Simulation summary

crystal; space group; system; method; remark; result; measured
Pt₃Au; Pm3̄m; -; PET-MAD-S 1.6 (machine-learned potential); -; "VRH shear modulus G 42.37 GPa; E_Hill 118.6 GPa; enthalpy of mixing ΔH_mix with respect to pure Fm3̄m gold and Fm3̄m platinum 52.64 meV atom⁻¹; ν (Hill average) 0.400; polycrystalline longitudinal elastic wave velocity v_l 3.517 km/s; aggregate shear-wave velocity V_S 1.438 km/s"; -
Hf2VCN2; Imm2; (010) surface, 6.6 Å film; GGA-PBEsol; doubtful; γ_surf 1.5 J/m²; -
HfGeO4; I41/a; (001) surface, 8.0 Å film; GGA-PBE; -; "average nearest-neighbor distance 1.850 Å; separation of the film's two opposite outermost atomic planes 7.115 Å; shortest interatomic distance 1.798 Å"; -
InGa2Al3P5N; Cm; -; PET-MAD-S 1.6 (machine-learned potential); -; "VRH shear modulus G 48.36 GPa; E_Hill 122.2 GPa; ω_max(Γ) of the simulation cell 616.7 cm⁻¹; InGa₂Al₃P₆–InGa₂Al₃N₆ mixing energy (P1 endmembers as reference) 112.3 meV atom⁻¹; ν (Hill average) 0.263; estimated Vickers hardness (empirical correlation) 7.303 GPa"; -
D022 titanium trialuminide(100) slab; -; 3.8 Å film; GGA-PBE; -; E_vac − E_F 4.2 eV; -
ordered GeS₀.₅Se₀.₅; Pmc2₁; two-dimensional (2D) nanosheet, 4 layers; HSE06@PBE; doubtful; ionization energy 4.7 eV; GeS0.5Se0.5 (alloy, Pnma): ionisation energy = 5.6 eV (XPS)
NbWMo₂S₈; Pmm2; -; GFN1-xTB (tight binding); -; bulk modulus B_0 55 GPa; -
CoNiSi₄(112̄0) slab; R3̄m; 3.8 Å film; GGA-PBE; doubtful: it includes the strain energy of another functional's geometry; γ_surf 1.5 J/m²; -
YScAl₄N₆; Cm; -; GGA-PBE; -; formation energy -1.2 eV per atom; -
Hf3VO8; Cm; -; GGA-PBE; doubtful; hole effective mass (harmonic mean over directions) 7.593 mₑ; -
BaSrMgWO₆; F4̄3m; -; HSE06@PBE; -; "calculated largest spacing between adjacent energy levels near the Fermi level 4.604 eV; calculated energy gap between occupied and unoccupied states 4.604 eV"; -
Y₂ScGaN₄; R3m; V_Y⁰ (site 2 of 2), 32-atom cell; r2SCAN+D3(BJ); -; "calculated largest spacing between adjacent energy levels near the Fermi level 1.281 eV; calculated energy gap between occupied and unoccupied states 0.000 eV"; -
Si5C3; P-43m; -; GGA-PBEsol; -; volume 12 Å3/atom; -
Ruddlesden–Popper LiLaTiO₄; -; -; GGA-PBE; -; calculated electronic band gap 2.4 eV; -
MnAl₆; Cmcm; -; GGA-PBEsol; -; mean density of states in a window of roughly ±0.4 eV centred on E_F 0.335 states/eV per atom; -
Na₄SnS₄ (sodium tetrathiostannate); P4̄2₁c; (001) slab, 7.0 Å film; HSE06@PBE; -; EA 3.6 eV; -